Simulation summary

PET-OMat-S (machine-learned potential) predicts that In2As3Al3N8 [Pm] has a volume of 13.3 Å^3/atom.
DFT (PBEsol) gives SnWO5 [Amm2] ((010) in-plane biaxial strain of +2%) a volume of 14.4 Å^3/atom.
DFT (PBEsol) gives GdNi3B [Pm-3m] a volume of 12.7 Å^3/atom.
DFT (PBEsol) predicts that tetragonal strontium hafnate [I4/mcm] has a volume of 13.5 Å^3/atom.
DFT (PBE) gives NiFe [R-3m] a volume of 11.3 Å^3/atom. Experimentally, NiFe (P4/mmm) has a volume of 11.49 Å³/atom (diffraction).
PET-MAD-S 1.6 (machine-learned potential) gives cubic potassium antimonide [Fm-3m] a volume of 37.4 Å^3/atom. In experiments on K3Sb (Fm-3m), the volume is 38.29 Å³/atom (diffraction).
DFT (PBE) gives HfTi3Si2Ge2 [Pm] (-1% uniaxial strain along [100]) a volume of 16.1 Å^3/atom.
DFT (LDA) gives 2H-tungsten diselenide a volume of 19.5 Å^3/atom. In experiments on it, the volume is 20.15 Å³/atom (diffraction).
PET-OMat-S (machine-learned potential) gives Hg4Zn4S7Se [P3m1] a volume of 23.9 Å^3/atom.
PET-OMat-S (machine-learned potential) gives Bi2FeAlO6 [C2/m] (P = 8 GPa) a volume of 10.9 Å^3/atom.
SevenNet-0 (machine-learned potential) predicts that LiMnO2 [Fddd] (-2.25% biaxial strain in the (001) plane) has a volume of 9.6 Å^3/atom. Experiment gives unstrained LiMnO2 (Pmmn) a volume of 9.26 Å³/atom (diffraction).
MACE-MPA-0 (machine-learned potential) gives Si6C5 [C2/m] a volume of 9.7 Å^3/atom.